Calculated properties

HISS predicts that AlRhTi [P6$_{3}$/mmc] (remark: without LO-TO splitting) has a highest-frequency Γ mode without LO–TO splitting of 340 1/cm. GGA-PBEsol gives rhombohedral Ca$_{3}$SiO$_{5}$ (-3.6% (10$\bar{1}$0) biaxial strain) (remark: without LO-TO splitting) a highest-frequency Γ mode without LO–TO splitting of 994 1/cm. DFT-LDA gives Ge$_{3}$S$_{2}$Se$_{4}$ [P$\bar{3}$m1] (remark: without LO-TO splitting) a highest-frequency Γ mode without LO–TO splitting of 374 1/cm. r²SCAN gives Au$_{2}$Ni$_{4}$MnMgN$_{2}$ [I4/mmm] (-3% biaxial strain in (100), no Poisson relaxation) (remark: not the ground state; without LO-TO splitting) a highest-frequency Γ mode without LO–TO splitting of 723 1/cm. r2SCAN+D3(BJ) gives AgPdC$_{4}$N$_{4}$ [Cmcm] (remark: without LO-TO splitting) a highest-frequency Γ mode without LO–TO splitting of 2264 1/cm. PET-OMat-S (machine-learned potential) predicts that CuLa$_{2}$AsS$_{5}$ [Ima2] (remark: without LO-TO splitting) has a highest-frequency Γ mode without LO–TO splitting of 366 1/cm. SevenNet-l3i5 (machine-learned potential) gives Sn$_{2}$Cd$_{2}$S$_{3}$Se [Cm] (fixed Pb$_{2}$Sn$_{2}$S$_{3}$Se cell) (remark: without LO-TO splitting) a highest-frequency Γ mode without LO–TO splitting of 238 1/cm. GGA-PBEsol predicts that In3AlAs4 [R3m] (+2.4% uniaxial strain along [11-20], other dimensions held) (remark: without LO-TO splitting) has a highest-frequency Γ mode without LO–TO splitting of 343 1/cm. HSE gives RuMoV$_{2}$ [Fm$\bar{3}$m] (remark: without LO-TO splitting) a highest-frequency Γ mode without LO–TO splitting of 262 1/cm. r²SCAN gives AuSr$_{2}$ [Pnnm] (-1.2% (010) biaxial strain) (remark: without LO-TO splitting) a highest-frequency Γ mode without LO–TO splitting of 131 1/cm. rev-vdW-DF2 predicts that PtN$_{2}$O$_{2}$ [R$\bar{3}$m] (remark: without LO-TO splitting) has a highest-frequency Γ mode without LO–TO splitting of 2339 1/cm. PET-OMat-S (machine-learned potential) predicts that SnAg$_{5}$ [P$\bar{6}$2m] (-2% (0001) biaxial strain) (remark: without LO-TO splitting) has a highest-frequency Γ mode without LO–TO splitting of 142 1/cm. r2SCAN+D3(BJ) gives SiSTe [R$\bar{3}$m] (+0.75% (0001) biaxial strain) (remark: without LO-TO splitting) a highest-frequency Γ mode without LO–TO splitting of 431 1/cm. GGA-PBEsol gives Mn$_{2}$BaSbAs [I4mm] (remark: not the ground state; without LO-TO splitting) a highest-frequency Γ mode without LO–TO splitting of 277 1/cm. Experimentally, NiSi (Pnma) has a highest zone-centre phonon of 398 cm⁻¹ (film, Raman scattering at room temperature). r²SCAN predicts that B20 NiSi (uniaxial strain ε = -1.2% along [111]) (remark: without LO-TO splitting) has a highest-frequency Γ mode without LO–TO splitting of 395 1/cm. PET-OMat-S (machine-learned potential) predicts that TaCuGe [P63/mmc] (on the lattice of ZrCuGe) (remark: without LO-TO splitting) has a highest-frequency Γ mode without LO–TO splitting of 269 1/cm. HSE gives MnGa2S4 [I-4] (-3% biaxial strain in the (001) plane) (remark: without LO-TO splitting) a highest-frequency Γ mode without LO–TO splitting of 369 1/cm. r²SCAN predicts that AlB3P2As2 [P3m1] (-1% biaxial strain in the (0001) plane) (remark: without LO-TO splitting) has a highest-frequency Γ mode without LO–TO splitting of 742 1/cm. optPBE-vdW gives Hf2S [P63/mmc] (remark: without LO-TO splitting) a highest-frequency Γ mode without LO–TO splitting of 306 1/cm. PET-OMAD-S+D3(BJ) (machine-learned potential) predicts that Zn$_{3}$Hg$_{2}$MgSe$_{6}$ [P3m1] (remark: without LO-TO splitting) has a highest-frequency Γ mode without LO–TO splitting of 318 1/cm. DFT-LDA gives InPd$_{2}$Ti [Fm$\bar{3}$m] (remark: without LO-TO splitting) a highest-frequency Γ mode without LO–TO splitting of 191 1/cm. HISS predicts that InZnAgTa [P4mm] (fixed ZrAgZnIn cell) (remark: without LO-TO splitting) has a highest-frequency Γ mode without LO–TO splitting of 177 1/cm. HSEsol predicts that CdSrBaAs$_{2}$ [Cmc2$_{1}$] (-3% (001) biaxial strain) (remark: without LO-TO splitting) has a highest-frequency Γ mode without LO–TO splitting of 202 1/cm. r²SCAN predicts that BiAgOSe [P4/nmm] (-3% (110) biaxial strain) (remark: without LO-TO splitting) has a highest-frequency Γ mode without LO–TO splitting of 440 1/cm. Experiment gives unstrained CoO (Fm-3m) a highest zone-centre phonon of 335.2 cm⁻¹ (295 K, infrared reflectivity). HSE gives CoO [P4$_{2}$/mmc] (fixed CrO cell) (remark: doubtful; without LO-TO splitting) a highest-frequency Γ mode without LO–TO splitting of 651 1/cm. GGA-PBEsol gives Ca3SiO [Imma] (-1% biaxial strain in the (001) plane) (remark: without LO-TO splitting) a highest-frequency Γ mode without LO–TO splitting of 404 1/cm. As measured, unstrained SnO2 (rutile, P42/mnm) has a highest zone-centre phonon of 776 cm⁻¹ (B2g Raman). BEEF-vdW predicts that rutile SnO$_{2}$ [P4$_{2}$/mnm] (uniaxially strained by +1.6% along [110], zero transverse strain) (remark: without LO-TO splitting) has a highest-frequency Γ mode without LO–TO splitting of 688 1/cm. PET-OMat-S (machine-learned potential) gives Cu$_{4}$AuSb [F$\bar{4}$3m] (remark: without LO-TO splitting) a highest-frequency Γ mode without LO–TO splitting of 292 1/cm. PET-MAD-S 1.6 (machine-learned potential) gives Zn$_{2}$CdS$_{2}$Se [C222] (+0.5% (001) biaxial strain) (remark: without LO-TO splitting) a highest-frequency Γ mode without LO–TO splitting of 317 1/cm. GGA-PBEsol gives Cd$_{3}$Mg$_{2}$S$_{3}$Te$_{2}$ [R3m] (remark: without LO-TO splitting) a highest-frequency Γ mode without LO–TO splitting of 362 1/cm. MACE-MPA-0 (machine-learned potential) predicts that MnVNb$_{2}$ [Fm$\bar{3}$m] (remark: without LO-TO splitting) has a highest-frequency Γ mode without LO–TO splitting of 216 1/cm. SevenNet-0 (machine-learned potential) predicts that BiK$_{3}$Se$_{4}$ [C2/m] (fixed Ag$_{3}$BiSe$_{4}$ cell) (remark: without LO-TO splitting) has a highest-frequency Γ mode without LO–TO splitting of 291 1/cm.